Task: estimate the DFT-PBEsol result for hexagonal molybdenum monophosphide.
Answer: compression modulus 238 GPa
Experimentally, it has a bulk modulus of 213 GPa (WC-type hexagonal, powder, 300 K, high-pressure synchrotron XRD).

Task: estimate the DFT-r2SCAN result for ScAgGa in Imm2.
Answer: lattice parameter along the a axis 4.447 angstrom, unit-cell edge length b 6.492 angstrom, unit-cell parameter c 7.684 angstrom, ρ_calc 6.663 g/cc and average nearest-neighbour interatomic distance 2.704 angstrom